{"compound": "CaAg2In intermetallic", "space_group": "Fm-3m", "method": "PBEsol", "remark": "without LO-TO splitting", "top zone-centre optical mode [cm^-1]": 203}
{"compound": "InCuSiSe4", "space_group": "I-4", "method": "MACE-MPA-0 (machine-learned potential)", "Hill-averaged shear modulus GH [GPa]": 15.95, "Hill-averaged Young's modulus [GPa]": 41.08, "elastic stiffness constant C11 [GPa]": 48.46, "elastic stiffness constant C12 [GPa]": 17.62, "elastic stiffness constant C13 [GPa]": 28.60, "elastic stiffness constant C33 [GPa]": 44.74}
{"compound": "indium (In)", "space_group": "Pm-3n", "method": "PBEsol", "lowest zone-center optical phonon frequency (negative if imaginary) [cm^-1]": 22.82}
{"compound": "Mg2Cd3Se2Te3", "space_group": "Imm2", "system": "at 4 GPa", "method": "HSE06", "calculated bandgap [eV]": 2.15}
{"compound": "TaZrWMo intermetallic", "space_group": "P4mm", "method": "PBEsol", "bulk modulus [GPa]": 201}
{"compound": "tin lead germanide SnPbGe2", "space_group": "Pmc2_1", "system": "+1.6% biaxial strain in the (001) plane, other dimensions held", "method": "r²SCAN", "lowest zone-center optical phonon frequency (negative if imaginary) [cm^-1]": 30.06}
{"compound": "IrPt2Al3 intermetallic", "space_group": "Cmmm", "system": "on the lattice of IrCu2Al3", "method": "WC", "calculated bandgap [eV]": 0.00}
{"compound": "barium phosphide Ba2P", "space_group": "I4_1/amd", "system": "on the lattice of Sr2P", "method": "optB88-vdW", "N(E) within ~0.2 eV of EF [states/eV per atom]": 0.619}
{"compound": "magnesium zinc telluride Mg3Zn2Te5", "space_group": "I-4m2", "system": "+1.5% uniaxial strain along [001]", "method": "mBEEF", "cell volume per atom [Å³/atom]": 31.9}
{"compound": "HgZnTe2", "space_group": "I-42d", "system": "at 1.5 GPa", "method": "PBEsol", "lowest zone-center optical phonon frequency (negative if imaginary) [cm^-1]": 24.88}
{"compound": "Ir3In intermetallic", "space_group": "Pm-3m", "system": "on the lattice of Pt3In", "method": "HSE06", "remark": "doubtful", "Fermi-surface average of vF [10⁵ m/s]": 3.940}
{"compound": "cadmium zinc telluride Cd4ZnTe5", "space_group": "Imm2", "method": "vdW-DF3-opt2", "calculated minimum direct band gap [eV]": 0.567, "measured": "Cd4ZnTe5 (alloy, F-43m): band gap = 1.57 eV (300 K, optical transmission cut-on)"}
{"compound": "BaZnAsI", "space_group": "R-3m", "method": "r²SCAN+D3(BJ)", "hole effective mass (harmonic mean over directions) [mₑ]": 0.342}
{"compound": "Cd2SiS4", "space_group": "I-42m", "method": "r²SCAN", "heat of formation [eV/atom]": -0.82}
{"compound": "strontium indium oxide Sr3In4O9", "space_group": "R3", "method": "r²SCAN", "calculated minimum direct band gap [eV]": 2.347}
{"compound": "LiLa2CuO2S2", "space_group": "P-4m2", "method": "PBEsol+D3(BJ)", "calculated bandgap [eV]": 2.07}